Q: What does PBEsol give for ordered BaAl0.25Ga0.75SiH in P3m1 (remark: without LO-TO splitting)?
A: The maximum zone-center phonon frequency (no LO-TO splitting) is 1239 1/cm.

Task: estimate the PBE+D3(BJ) result for AlBNAs in P-6m2 (remark: without LO-TO splitting).
Answer: maximum zone-center phonon frequency (no LO-TO splitting) 947 1/cm

Task: estimate the PET-OMAD-S (machine-learned potential) result for a 2D sheet of Ge2PBr (remark: without LO-TO splitting).
Answer: maximum zone-center phonon frequency (no LO-TO splitting) 367 1/cm

Q: What does PBEsol give for YGaO3 in C2/m (remark: without LO-TO splitting)?
A: The maximum zone-center phonon frequency (no LO-TO splitting) is 667 1/cm.

Task: estimate the PET-MAD-S 1.6 (machine-learned potential) result for zinc-blende aluminium antimonide (+1% biaxial strain in the (001) plane) (remark: without LO-TO splitting).
Answer: maximum zone-center phonon frequency (no LO-TO splitting) 301 1/cm
Experiment gives unstrained AlSb (F-43m) a highest zone-centre phonon of 319 cm⁻¹ (infrared reststrahlen reflectivity).

Task: estimate the PET-OMat-S (machine-learned potential) result for CrVSb2 in P-3m1 (remark: without LO-TO splitting).
Answer: maximum zone-center phonon frequency (no LO-TO splitting) 234 1/cm

Q: What does PET-OMat-S (machine-learned potential) give for AuZnGa4 in Pmn21 (remark: without LO-TO splitting)?
A: The maximum zone-center phonon frequency (no LO-TO splitting) is 186 1/cm.

Task: estimate the SevenNet-l3i5+D3(BJ) (machine-learned potential) result for CsNaHI in P4mm (remark: without LO-TO splitting).
Answer: maximum zone-center phonon frequency (no LO-TO splitting) 703 1/cm